{"formula": "Mg2TeO5", "sg": "C2/c", "xc": "AFQMC on the volume (with the RPA's size correction)", "bulk modulus by AFQMC [GPa]": 140, "volume by AFQMC [Å³ per atom]": 11.05, "correction by AFQMC to the volume [%]": -0.3}
{"formula": "ZnAlON", "sg": "No. 26", "xc": "AFQMC on the volume (with the RPA's size correction)", "bulk modulus by AFQMC [GPa]": 173.6, "volume by AFQMC [Å³ per atom]": 11.12, "correction by AFQMC to the volume [%]": 0.9}
{"formula": "Ag2InBO4", "sg": "No. 82", "xc": "AFQMC on the volume (with the RPA's size correction and r²SCAN's curve)", "bulk modulus by AFQMC [GPa]": 136.7, "volume by AFQMC [Å³ per atom]": 12.35}
{"formula": "Sr3BiN", "sg": "No. 221", "xc": "AFQMC on the volume (with the RPA's size correction)", "bulk modulus by AFQMC [GPa]": 47.1, "volume by AFQMC [Å³ per atom]": 28.16, "correction by AFQMC to the volume [%]": -1.2}
{"formula": "SrCd2As2", "sg": "No. 164", "xc": "AFQMC on the volume (with the RPA's size correction)", "bulk modulus by AFQMC [GPa]": 59.6, "volume by AFQMC [Å³ per atom]": 25.40, "correction by AFQMC to the volume [%]": -1.8}
{"formula": "magnesium hydroxyfluoride", "sg": "No. 62", "xc": "AFQMC on the volume (with the RPA's size correction)", "bulk modulus by AFQMC [GPa]": 69, "volume by AFQMC [Å³ per atom]": 9.03, "correction by AFQMC to the volume [%]": 0.6, "measured": "volume = 9.10 Å³/atom (diffraction)"}
{"formula": "tetragonal strontium stannate", "sg": "No. 140", "xc": "AFQMC on the volume (with the RPA's size correction)", "bulk modulus by AFQMC [GPa]": 165.4, "volume by AFQMC [Å³ per atom]": 13.10, "correction by AFQMC to the volume [%]": -1.1, "measured": "SrSnO3 (Pnma): volume = 13.13 Å³/atom (diffraction)"}
{"formula": "stannite-type copper zinc germanium sulfide", "xc": "AFQMC on the volume (with the RPA's size correction)", "bulk modulus by AFQMC [GPa]": 84.1, "volume by AFQMC [Å³ per atom]": 18.59, "correction by AFQMC to the volume [%]": 0.4}